Simulation summary

[PBEsol] Al2AsSb (F-43m), biaxial ε∥ = -1%, (001) plane: hole mass (harmonic mean over directions) = 0.189 m_e, energy relative to the unstrained cell = 1.549 meV/atom, mean in-plane stress, positive in tension = -0.938 GPa
[PBE] CuSnAlAs2 (Pmmm): density = 5.045 g/cm³, mean distance to the nearest neighbour = 2.634 Å, lattice constant a = 3.727 Å, lattice constant b = 4.313 Å, lattice constant c = 7.354 Å, mean distance from the Sn site to its 8 nearest neighbours = 2.879 Å
[PBE+D3(BJ)] Ti4Se5Te3 (Pm): volume = 23.1 Å³/atom
[MACE-MPA-0 (machine-learned potential)] LaLu2ScO6 (P3m1): volume = 13.3 Å³/atom
[PBEsol] In4GaAl2P7 (R3m), pressure: 1 GPa: lattice constant a = 4.010 Å, lattice constant c = 68.90 Å, density = 4.152 g/cm³, mean distance to the nearest neighbour = 2.414 Å, shortest distance from Al to its first shell of neighbours = 2.346 Å, longest distance from Al to its first shell of neighbours = 2.417 Å
[GW (G₀W₀@PBE)] zincblende AlP (F-43m): theoretical band gap = 2.33 eV; vs observed: band gap 2.45 eV (zincblende, 298 K, indirect)
[GFN1-xTB (tight binding)] ZrMoS4 (P-6m2), -0.8% uniaxial strain along [0001] (remark: doubtful: it relaxed to a cell whose proportions differ from the given one's by over 8%): volume = 19.3 Å³/atom
[rVV10] ZrWMo2N4 (P2/m), pressure: 4.5 GPa: density of states within about 0.2 eV of the Fermi level = 0.459 states/eV per atom
[PBEsol] CoNiB (Ima2), -1.6% biaxial strain in the (001) plane: net moment = 0.09 μB/atom
[PBEsol] Sr4Bi3 (I-43d), +1.2% [111] uniaxial strain: volume = 36.3 Å³/atom; vs observed: unstrained Sr4Bi3 (I-43d): volume 36.81 Å³/atom (diffraction)
[PBE] SnPbSSe (P3m1): energy of formation = -0.43 eV/atom
[MACE-MPA-0 (machine-learned potential)] CuInSSe (I212121), -4.5% biaxial strain in the (001) plane: energy relative to the unstrained cell = 17.95 meV/atom, mean in-plane stress, positive in tension = -2.770 GPa